Calculated properties

| formula | space group | functional | K$_0$ [GPa] | lab value |
|---|---|---|---|---|
| Li$_2$Cu$_2$SiTe$_4$ | Pnma | r²SCAN | 38 | - |
| LaSI | Pbca | r²SCAN | 41 | - |
| BIBO (BiB$_3$O$_6$) | - | r²SCAN | 52 | bulk modulus = 38 GPa (high-pressure powder XRD) |
| K$_3$IrO$_5$ | C2/m | r²SCAN | 39 | - |
| Rb$_2$SrV$_2$O$_6$ | I4/mmm | r²SCAN | 74 | - |
| Ba3Sn2O7 | I4/mmm | r²SCAN+rVV10 | 131 | - |
| Hf$_3$N$_4$ | Pnma | r²SCAN | 242 | Hf3N4 (cubic (c-Hf3N4), I-43d): bulk modulus = 227 GPa |
| chalcopyrite ZnGeAs$_2$ | I$\bar{4}$2d | r²SCAN+rVV10 | 73 | - |
| Zr$_3$Ru$_2$OsB$_3$ | P2/m | r²SCAN | 240 | - |
| HfRu$_2$Ta$_3$O$_{12}$ | Cmm2 | r²SCAN | 234 | - |
| MoN | Cmce | r²SCAN | 343 | MoN (δ, hexagonal): bulk modulus = 345 GPa |
| AlAsO$_4$ | R$\bar{3}$ | r²SCAN+rVV10 | 85 | AlAsO4 (low-quartz type, P3121): bulk modulus = 36 GPa (single crystal, single-crystal X-ray diffraction in diamond-anvil cell) |
| rock-salt HfC | Fm-3m | GGA-PBEsol | 249 | bulk modulus = 241 GPa (298 K) |
| Lu$_3$NbO$_7$ | C222$_1$ | r²SCAN | 159 | - |
| Ta$_2$FeOsAl$_2$ | C2/m | r²SCAN | 214 | - |
| NiAg$_{27}$Al$_4$ | Pm$\bar{3}$m | r²SCAN | 109 | - |
| α-Mn-type Hf$_5$Re$_{24}$ | - | r²SCAN | 323 | - |
| cotunnite HfO$_2$ | Pnma | r²SCAN | 251 | bulk modulus = 340 GPa (PbCl2 type) |
| Mg$_3$Ni$_7$B$_2$ | R$\bar{3}$m | r²SCAN | 146 | - |
| Ac$_2$MoO$_6$ | I4$_1$/acd | r²SCAN | 94 | - |
| Zr3Sn2ON | P2/m | r²SCAN | 132 | - |
| Gd$_2$MgHfO$_6$ | P2$_1$/c | r²SCAN | 162 | - |
| CsCl-type FeSi | - | GGA-PBEsol | 261 | bulk modulus = 225 GPa (powder, experimental equation of state to 67 GPa) |
| Ba$_2$Mg$_4$Ge$_3$ | P$\bar{6}$2m | r²SCAN | 43 | - |